Task: estimate the DFT (r2SCAN) result for BaAlNbO<sub>5</sub> in #15.
Answer: gap slope with pressure 25.9 meV/GPa, theoretical gap slope with log volume -3.29 eV, theoretical least direct gap slope with log volume -3.15 eV and hydrostatic bulk modulus 127 GPa

Q: What does r²SCAN+U give for NiMoO4 in Cmcm?
A: The gap slope with pressure is -19.1 meV/GPa, the theoretical gap slope with log volume is 1.35 eV, the theoretical least direct gap slope with log volume is 0.78 eV, the log moment slope with log volume is 0.05 and the hydrostatic bulk modulus is 70.5 GPa.

Q: What does r²SCAN+rVV10 give for Ba2TeSe in R-3m?
A: The gap slope with pressure is -53.7 meV/GPa, the theoretical gap slope with log volume is 1.94 eV, the theoretical least direct gap slope with log volume is 2.03 eV and the hydrostatic bulk modulus is 36.1 GPa.

Task: estimate the DFT (r2SCAN) result for alpha-cadmium diphosphide.
Answer: gap slope with pressure 1.9 meV/GPa, theoretical gap slope with log volume -0.12 eV, theoretical least direct gap slope with log volume -1.73 eV and hydrostatic bulk modulus 61.9 GPa

Q: What does r²SCAN+U give for MgMnO(PO<sub>4</sub>) in #9?
A: The gap slope with pressure is 31.2 meV/GPa, the theoretical gap slope with log volume is -3.61 eV, the theoretical least direct gap slope with log volume is -3.65 eV, the log moment slope with log volume is 0.19 and the hydrostatic bulk modulus is 116 GPa.

Q: What does DFT (r2SCAN) give for alpha-bismuth oxide?
A: The gap slope with pressure is -59.1 meV/GPa, the theoretical gap slope with log volume is 2.93 eV, the theoretical least direct gap slope with log volume is 2.23 eV and the hydrostatic bulk modulus is 49.5 GPa.
When Bi2O3 (P21/c) is measured, the bulk modulus is 85.4 GPa (alpha, monoclinic, powder, 300 K, high-pressure synchrotron XRD).

Q: What does r²SCAN+rVV10 give for C<sub>16</sub>H<sub>16</sub>BLiO<sub>20</sub> in #82?
A: The gap slope with pressure is 2.2 meV/GPa, the theoretical gap slope with log volume is -0.03 eV, the theoretical least direct gap slope with log volume is -0.06 eV and the hydrostatic bulk modulus is 11.8 GPa.

Task: estimate the DFT (r2SCAN) result for K2SrBe2F8 in R-3m.
Answer: gap slope with pressure 117 meV/GPa, theoretical gap slope with log volume -5.81 eV, theoretical least direct gap slope with log volume -5.79 eV and hydrostatic bulk modulus 49.6 GPa

Task: estimate the r²SCAN+U result for Na3LiMn2O6 in C2/m.
Answer: gap slope with pressure 29.7 meV/GPa, theoretical gap slope with log volume -3.57 eV, theoretical least direct gap slope with log volume -4.06 eV, log moment slope with log volume 0.40 and hydrostatic bulk modulus 120 GPa

Task: estimate the DFT (r2SCAN) result for CaBiRuO<sub>6</sub> in #163.
Answer: gap slope with pressure -5.7 meV/GPa, theoretical gap slope with log volume 0.50 eV, theoretical least direct gap slope with log volume 0.37 eV, log moment slope with log volume 0.11 and hydrostatic bulk modulus 87.4 GPa

Task: estimate the r²SCAN+rVV10 result for C<sub>8</sub>H<sub>18</sub>N<sub>2</sub>S in #2.
Answer: gap slope with pressure -127 meV/GPa, theoretical gap slope with log volume 1.13 eV, theoretical least direct gap slope with log volume 1.07 eV and hydrostatic bulk modulus 8.9 GPa

Q: What does DFT (r2SCAN) give for RbPO<sub>3</sub> (rubidium metaphosphate) in #14?
A: The gap slope with pressure is 160 meV/GPa, the theoretical gap slope with log volume is -4.56 eV, the theoretical least direct gap slope with log volume is -4.60 eV and the hydrostatic bulk modulus is 28.5 GPa.

Q: What does DFT (r2SCAN) give for LiSr<sub>2</sub>(CN<sub>2</sub>)Br<sub>3</sub> in #227?
A: The gap slope with pressure is 85.6 meV/GPa, the theoretical gap slope with log volume is -3.49 eV, the theoretical least direct gap slope with log volume is -3.50 eV and the hydrostatic bulk modulus is 40.8 GPa.

Task: estimate the r²SCAN+rVV10 result for P<sub>4</sub>S<sub>6</sub> (tetraphosphorus hexasulfide) in #11.
Answer: gap slope with pressure -195 meV/GPa, theoretical gap slope with log volume 2.38 eV, theoretical least direct gap slope with log volume 2.42 eV and hydrostatic bulk modulus 12.2 GPa

Q: What does r²SCAN+rVV10 give for BeGeSb2 in I-42d?
A: The gap slope with pressure is -32.4 meV/GPa, the theoretical gap slope with log volume is 1.94 eV, the theoretical least direct gap slope with log volume is 1.81 eV and the hydrostatic bulk modulus is 60.0 GPa.

Task: estimate the DFT (r2SCAN) result for AgMgRhF<sub>6</sub> in #163.
Answer: gap slope with pressure -62.1 meV/GPa, theoretical gap slope with log volume 3.25 eV, theoretical least direct gap slope with log volume 3.29 eV and hydrostatic bulk modulus 52.3 GPa

Q: What does DFT (r2SCAN) give for LaHO (lanthanum oxyhydride) in #129?
A: The gap slope with pressure is 0.0 meV/GPa, the theoretical gap slope with log volume is 0.00 eV, the theoretical least direct gap slope with log volume is 0.35 eV and the hydrostatic bulk modulus is 102 GPa.

Task: estimate the r²SCAN+rVV10 result for Hg<sub>3</sub>SiS<sub>2</sub>F<sub>6</sub> in #164.
Answer: gap slope with pressure 4.8 meV/GPa, theoretical gap slope with log volume -0.14 eV, theoretical least direct gap slope with log volume -1.81 eV and hydrostatic bulk modulus 30.1 GPa

Task: estimate the DFT (r2SCAN) result for SrLa3MgAlO8 in Amm2.
Answer: gap slope with pressure -8.3 meV/GPa, theoretical gap slope with log volume 1.28 eV, theoretical least direct gap slope with log volume 0.59 eV and hydrostatic bulk modulus 153 GPa

Task: estimate the DFT (r2SCAN) result for Sr<sub>2</sub>Fe<sub>2</sub>OS<sub>2</sub>F<sub>2</sub> in #139.
Answer: gap slope with pressure -5.7 meV/GPa, theoretical gap slope with log volume 0.44 eV, theoretical least direct gap slope with log volume 0.44 eV, log moment slope with log volume 0.11 and hydrostatic bulk modulus 76.1 GPa

Task: estimate the DFT (r2SCAN) result for BiBO<sub>3</sub> (bismuth orthoborate) in #33.
Answer: gap slope with pressure 14.4 meV/GPa, theoretical gap slope with log volume -0.52 eV, theoretical least direct gap slope with log volume -0.40 eV and hydrostatic bulk modulus 35.9 GPa

Q: What does DFT (r2SCAN) give for Ca<sub>2</sub>B<sub>2</sub>O<sub>5</sub> (calcium pyroborate) in #19?
A: The gap slope with pressure is 52.2 meV/GPa, the theoretical gap slope with log volume is -4.71 eV, the theoretical least direct gap slope with log volume is -4.55 eV and the hydrostatic bulk modulus is 90.3 GPa.

Q: What does DFT (r2SCAN) give for Nd<sub>2</sub>(HPO<sub>3</sub>)<sub>3</sub>·H<sub>2</sub>O in #14 (remark: 4f levels left out)?
A: The gap slope with pressure is 25.2 meV/GPa, the theoretical gap slope with log volume is -1.34 eV, the theoretical least direct gap slope with log volume is -1.31 eV and the hydrostatic bulk modulus is 53.4 GPa.

Task: estimate the r²SCAN+rVV10 result for C<sub>20</sub>H<sub>36</sub>Sn<sub>2</sub> in #2.
Answer: gap slope with pressure 125 meV/GPa, theoretical gap slope with log volume -1.32 eV, theoretical least direct gap slope with log volume -1.24 eV and hydrostatic bulk modulus 10.5 GPa